Formula & Symmetry & System & experiment & Theory & Result \\
\hline
Mo$_{8}$W & #139 & (100) plane strained biaxially by +3.6%, remaining dimensions unchanged & - & EAM (force field) & softest optical mode frequency at q = 0 (negative if unstable) 111.5 cm-1 \\
CuMgPd$_{2}$ & #225 & - & - & DFT-PBEsol & softest optical mode frequency at q = 0 (negative if unstable) 146.1 cm-1 \\
rock-salt SnSe & Fm-3m & +1.2% uniaxial strain along [110] & - & DFT-PBEsol & softest optical mode frequency at q = 0 (negative if unstable) 22.18 cm-1 \\
ordered ZrMo$_{0.5}$W$_{0.5}$Ge$_{2}$Si$_{2}$ & #21 & - & - & DFT-HSE06 & softest optical mode frequency at q = 0 (negative if unstable) 45.34 cm-1 \\
Pb2GeSSe5 & P3m1 & - & - & rVV10 & softest optical mode frequency at q = 0 (negative if unstable) -103.3 cm-1 \\
S$_{4}$Se$_{4}$TaV$_{3}$ & #156 & - & - & rVV10 & softest optical mode frequency at q = 0 (negative if unstable) 14.48 cm-1 \\
AuLa$_{3}$S$_{6}$ & #2 & biaxial ε$_{∥}$ = -2.4%, (001) plane & - & PET-OMat-S (machine-learned potential) & softest optical mode frequency at q = 0 (negative if unstable) 37.04 cm-1 \\
As$_{4}$B$_{4}$GaSb & #44 & with the lattice vectors of GaB$_{4}$P$_{4}$Sb & - & PET-MAD-S 1.6 (machine-learned potential) & softest optical mode frequency at q = 0 (negative if unstable) 82.10 cm-1 \\
BiNbO4 & Cmc21 & +2% biaxial strain in the (001) plane, other dimensions held & - & DFT-PBEsol & softest optical mode frequency at q = 0 (negative if unstable) -204.7 cm-1; mean electronic dielectric constant ε$_{∞}$ 6.568; n$_{∞}$ (orientational average) 2.563 \\
AgNaS & #187 & - & - & DFT-PBEsol & softest optical mode frequency at q = 0 (negative if unstable) 94.29 cm-1 \\
C$_{5}$Mo$_{2}$Si$_{2}$Ti & #160 & biaxial ε$_{∥}$ = -1%, (0001) plane & - & DFT-PBEsol & softest optical mode frequency at q = 0 (negative if unstable) 42.06 cm-1 \\
PtTe$_{2}$ & #164 & uniaxial strain ε = +0.5% along [11$\bar{2}$0] & - & DFT (LDA) & softest optical mode frequency at q = 0 (negative if unstable) 101.7 cm-1 \\
AgAlSSe & #156 & - & - & DFT-r2SCAN & softest optical mode frequency at q = 0 (negative if unstable) 14.94 cm-1 \\
CsRbZnSe & F-43m & - & - & WC & softest optical mode frequency at q = 0 (negative if unstable) 64.23 cm-1 \\
BNbO$_{4}$ & #216 & - & - & DFT-r2SCAN & softest optical mode frequency at q = 0 (negative if unstable) -30.41 cm-1; mean electronic dielectric constant ε$_{∞}$ 2.697; n$_{∞}$ (orientational average) 1.642; optical anisotropy Δn (n$_{e}$ − n$_{o}$) 0.000 \\
IrPt$_{10}$Rh & #139 & at p = 3 GPa & - & SevenNet-0 (machine-learned potential) & softest optical mode frequency at q = 0 (negative if unstable) 43.36 cm-1 \\
ordered Ga$_{0.25}$Al$_{0.75}$As$_{0.5}$P$_{0.25}$Sb$_{0.25}$ & #6 & biaxial ε$_{∥}$ = -0.5%, (001) plane & - & GFN1-xTB (tight binding) & softest optical mode frequency at q = 0 (negative if unstable) -30.28 cm-1 \\
Ca2Mg3Pd2 & C2/m & - & - & DFT-HSE06 & softest optical mode frequency at q = 0 (negative if unstable) 74.45 cm-1 \\
Pb$_{2}$Si & #119 & - & - & PET-OMat-S (machine-learned potential) & softest optical mode frequency at q = 0 (negative if unstable) 13.65 cm-1 \\
PbO & P213 & - & PbO (phase not stated): thermal conductivity 2.77 W/(m K) (ceramic, 311 K, not fully dense, bulk density 7.98 g/cm3, high vacuum apparatus) & DFT-PBEsol & softest optical mode frequency at q = 0 (negative if unstable) 64.01 cm-1; directionally averaged lattice thermal conductivity κ$_{L}$ at 300 K 4.116 W/(m K); mean phonon thermal conductivity κ$_{ph}$ at 300 K, excluding phonon-isotope scattering 4.124 W/(m K) \\
ordered Mg$_{0.5}$Hg$_{0.5}$SnP$_{2}$ & #82 & uniaxial strain ε = -0.8% along [001] & - & DFT-r2SCAN & softest optical mode frequency at q = 0 (negative if unstable) 52.60 cm-1 \\
monoclinic O$_{3}$Sc$_{2}$ & - & - & O3Sc2 (Ia-3): electronic permittivity 4 (from n squared), refractive index 1.9943 (single crystal, at 589.3 nm, small-prism refractometry) & DFT-r2SCAN & softest optical mode frequency at q = 0 (negative if unstable) 120.3 cm-1; mean electronic dielectric constant ε$_{∞}$ 4.629; n$_{∞}$ (orientational average) 2.151 \\
Mg2Cd2STe3 & Cm & -1.2% biaxial strain in the (001) plane & - & DFT-PBEsol & softest optical mode frequency at q = 0 (negative if unstable) 30.23 cm-1 \\
HfSiTi & #139 & - & - & DFT-HSE06 & softest optical mode frequency at q = 0 (negative if unstable) 107.8 cm-1 \\